Calculated properties

Formula & Space group & Case & Method & Result & expt. \\
\hline
MgGeSSe & R3m & - & HSE06@PBE & calculated minimum vertical band gap 1.716 eV & - \\
monoclinic Al₂AsSb & Cm & Cm-ordered, unlike-pair fraction 61% & PET-OMAD-S (machine-learned potential) & enthalpy of formation -0.25 eV/atom & - \\
tetragonal CoMo₃ & P4/mmm & - & PBE & mass density 9.840 g/cm3; mean nearest-neighbour distance 2.670 Å; unit cell dimension a 4.288 Å; c 3.182 Å; mean distance d_avg of the 8 nearest atoms from the Mo site 2.670 Å & - \\
orthorhombic Rb₂FCl & Pma2 & -1.5% [100] uniaxial strain & HSE06@PBE & calculated bandgap 6.19 eV & - \\
orthorhombic Zr₂CN & Pmmn & - & PBEsol & unit cell dimension a 3.266 Å; unit-cell parameter b 4.605 Å; c 6.540 Å; mass density 7.038 g/cm3; mean nearest-neighbour distance 2.292 Å & - \\
trigonal Al₂SrSi₂ & P3̄m1 & - & PBE+D3 & average DOS within approximately ±0.2 eV of the Fermi level 0.113 states/eV per atom & - \\
ε-FeSi & - & +0.8% [111] uniaxial strain & r2SCAN & calculated bandgap 0.32 eV & unstrained FeSi (cubic B20, P213): band gap = 0.07 eV (single crystal, 10 K, infrared reflectivity with Kramers-Kronig analysis) \\
trigonal Be₂Cd₂S₃Te & P3m1 & - & PBE & B0 55 GPa & - \\